Computed values

Task: estimate the r²SCANh result for chalcopyrite zinc silicon phosphide in #122.
Answer: calculated min. direct gap 2.04 eV, calculated density 3.41 g/cm3 and ΔE vs. competing phases -160 meV/atom
When ZnSiP2 (I-42d) is measured, the smallest direct gap is 3.03 eV (80 K, thermoreflection) and the density is 3.39 g/cm³ (X-ray).

Q: What does hybrid DFT (HSE06) give for Sr5NbN5 in #57?
A: The calculated min. direct gap is 2.10 eV.

Q: What does hybrid DFT (HSE06) give for Mg4TiN4 in #2?
A: The calculated min. direct gap is 2.90 eV.

Q: What does hybrid DFT (HSE06) give for Sr2MnTeO6 in P21/c?
A: The calculated min. direct gap is 2.40 eV.

Task: estimate the r²SCANh result for TiTaSbO6 in #2.
Answer: calculated min. direct gap 3.57 eV, calculated band-gap energy (incl. SOC) 3.51 eV, calculated density 6.76 g/cm3 and ΔE vs. competing phases 8 meV/atom

Task: estimate the HSE06+D3 result for germanium disulfide in #186.
Answer: calculated min. direct gap 1.72 eV, calculated density 4.04 g/cm3 and ΔE vs. competing phases 94 meV/atom
In the lab, GeS2 (orthorhombic, Fdd2) shows a density of 3.01 g/cm³.

Task: estimate the hybrid DFT (HSE06) result for LiGaPo2 in #122.
Answer: calculated min. direct gap 1.39 eV

Task: estimate the hybrid DFT (HSE06) result for GeSiTe3 in #2.
Answer: calculated min. direct gap 1.99 eV

Task: estimate the hybrid DFT (HSE06) result for AlGeSe in #166.
Answer: calculated min. direct gap 1.41 eV and calculated band-gap energy (incl. SOC) 1.30 eV

Q: What does r²SCANh give for Al4SiC4 in P63mc?
A: The calculated min. direct gap is 2.74 eV, the calculated density is 3.05 g/cm3 and the ΔE vs. competing phases is 52 meV/atom.
In the lab, it shows a smallest direct gap of 3.2 eV (hexagonal wurtzite-type Al4SiC4, phase modulated spectroscopic ellipsometry) and a density of 3.03 g/cm³ (hexagonal).

Q: What does DFT (r2SCAN) give for Ca2In2O5 in #62?
A: The calculated min. direct gap is 1.84 eV.

Task: estimate the hybrid DFT (HSE06) result for strontium metaborate in #60.
Answer: calculated min. direct gap 6.93 eV